formula & symmetry & method & atomic volume [Å³/atom] & lab value \\
\hline
Cd2V2O7 & C2/m & r²SCAN+rVV10 & 13.9 & Cd2V2O7 (P-1): volume 12.79 Å³/atom (296 K, diffraction) \\